{"formula": "ordered In0.25Al0.75P0.5Sb0.25As0.25", "sg": "Cm", "xc": "PBE0", "volume [Å3/atom]": 24.3}
{"formula": "Rb3K3Te2SSe3", "sg": "R3", "xc": "r²SCAN", "volume [Å3/atom]": 39.4}
{"formula": "Nb3Au", "sg": "P4/mmm", "xc": "r²SCAN", "volume [Å3/atom]": 17.8, "measured": "Nb3Au (Pm-3n): volume = 17.73 Å³/atom (diffraction)"}
{"formula": "YScN2", "sg": "Pmmn", "case": "-0.75% biaxial strain in the (001) plane", "xc": "r²SCAN", "volume [Å3/atom]": 12.9}
{"formula": "ordered Zr1.5Ti1.5Te2", "sg": "Amm2", "case": "+1% uniaxial strain along [100]", "xc": "HSE06+D3(BJ)", "volume [Å3/atom]": 21.7}
{"formula": "Ni6Zn2C", "sg": "Fm-3m", "xc": "PET-OMat-S (machine-learned potential)", "volume [Å3/atom]": 10.8}
{"formula": "HgSe", "sg": "R3m", "xc": "PBEsol", "volume [Å3/atom]": 28.9, "measured": "HgSe (F-43m): volume = 28.07 Å³/atom (diffraction)"}
{"formula": "Ga3AlN3P", "sg": "P3m1", "xc": "PBEsol", "volume [Å3/atom]": 13.2}
{"formula": "SnGe4Pb7", "sg": "P3m1", "xc": "LDA", "volume [Å3/atom]": 26.0}
{"formula": "SrAgBi", "sg": "I41md", "case": "at 2 GPa", "xc": "PBEsol", "volume [Å3/atom]": 29.1, "measured": "SrAgBi (P63/mmc) at ambient pressure: volume = 29.10 Å³/atom (diffraction)"}
{"formula": "ordered Ge0.25Si0.75", "sg": "P3m1", "case": "at 4 GPa", "xc": "Tersoff (force field)", "volume [Å3/atom]": 19.8}
{"formula": "ordered Ba0.25Sr0.5Ca0.25Se", "sg": "Cmmm", "xc": "LDA", "volume [Å3/atom]": 29.0}
{"formula": "CaScB4", "sg": "P6/mmm", "xc": "BEEF-vdW", "volume [Å3/atom]": 11.1}
{"formula": "MgLi2SnTe4", "sg": "I-4", "case": "at 1 GPa", "xc": "r²SCAN", "volume [Å3/atom]": 31.9}
{"formula": "Y2SeOF2", "sg": "P4mm", "xc": "PBEsol", "volume [Å3/atom]": 15.6}
{"formula": "CaZrHf2O7", "sg": "C2", "case": "+1% biaxial strain in the (001) plane", "xc": "PBEsol", "volume [Å3/atom]": 15.4}